Computed values

WC run on MgHgS₂ in No. 166 finished: average volume per atom = 23.8 Å3/atom
r2SCAN meta-GGA run on Hf₅Al in No. 65 finished: average volume per atom = 21.0 Å3/atom
PBEsol+D3(BJ) run on orthorhombic SiS2 in Ibam (remark: doubtful: it relaxed to a cell whose proportions differ from the given one's by over 8%) finished: average volume per atom = 22.0 Å3/atom; vs experimental value: volume = 24.96 Å³/atom (diffraction)
HSE06 hybrid DFT run on LaYO₃ in No. 187 finished: average volume per atom = 20.5 Å3/atom
HSEsol run on TbRu2B2 in I4/mmm, -0.5% uniaxial strain along [110] finished: average volume per atom = 14.4 Å3/atom
MS-B86bl run on Mn₂Sn in No. 129 (remark: doubtful) finished: average volume per atom = 17.3 Å3/atom; vs experimental value: Mn2Sn (P63/mmc): volume = 15.48 Å³/atom (diffraction)
r²SCAN+D3(BJ) run on Zr₃STe₃Se₂ in No. 1 finished: average volume per atom = 28.3 Å3/atom
PET-OMAD-S (machine-learned potential) run on In3AlP2As2 in Amm2 finished: average volume per atom = 25.4 Å3/atom
optB86b-vdW run on NbNiPt2 in Pmmn finished: average volume per atom = 14.7 Å3/atom
HSE06 hybrid DFT run on Ti₅TaAl₂C₄ in No. 164 finished: average volume per atom = 12.7 Å3/atom
r2SCAN meta-GGA run on HgZn₃SeTe₃ in No. 38 finished: average volume per atom = 28.7 Å3/atom
MACE-MPA-0 (machine-learned potential) run on AuLi₃ in No. 221 finished: average volume per atom = 16.1 Å3/atom; vs experimental value: AuLi3 (Fm-3m): volume = 15.64 Å³/atom (diffraction)